Simulation summary

Sc<sub>4</sub>C<sub>3</sub> in I-43d, biaxially strained by -2.4% in the (110) plane by DFT-PBEsol → V/N 13 Å^3/atom
strontium difluoride in P4/nmm by DFT-r2SCAN → V/N 15 Å^3/atom [measured: SrF2 (Fm-3m): volume = 15.54 Å³/atom (diffraction)]
C<sub>10</sub>H<sub>18</sub> in P2<sub>1</sub>/c, at 2 GPa by SCC-DFTB+LJ (tight binding) (remark: doubtful) → harmonic average of the effective mass of holes over crystal directions 2.202 m_0
Sn<sub>2</sub>Te<sub>3</sub> in R-3m by TM → density of electronic states g(E) within roughly 0.2 eV on either side of the Fermi level 0.385 states/eV per atom